Simulation summary

r2SCAN+rVV10 run on MgSiN2 (P41212) finished: bulk modulus B = 181 GPa [experimental value: MgSiN2 (Pna21): bulk modulus = 184 GPa (powder)]
r2SCAN meta-GGA run on CsIrTaO6 (Imma) finished: bulk modulus B = 122 GPa
HSE06 hybrid DFT run on Ge3P5 (Cm) finished: magnetic moment per atom = 0.0 μB per atom
strained cells' levels (r2SCAN, without spin-orbit coupling) run on TlCu2VTe4 (Cc), temperature: 600, bands: hse06, carriers: holes, doping: 19 finished: hole deformation potential = 1.3 eV
r2SCAN+U run on Ra2CuO3 (Cmcm) finished: theoretical blueshift of the optical absorption onset from the electronic band gap = 0.08 eV, birefringence at 589 nm = 0.139, real refractive index (589 nm) = 2.08
r2SCAN meta-GGA run on CdMn3SeS3 (P3m1) finished: max. atomic moment = 4.21 Bohr magnetons, net magnetization = 0.00 T, energy gain of the FM state over the most stable alternative spin configuration = -134 meV per magnetic atom
HSE06 hybrid DFT run on ordered Ge0.9Si0.1 (I-4m2) finished: theoretical bandgap energy = 0.9 eV
r2SCAN meta-GGA run on SrBiGaTiO6 (Pm) finished: ΔHf = -2.5 eV/atom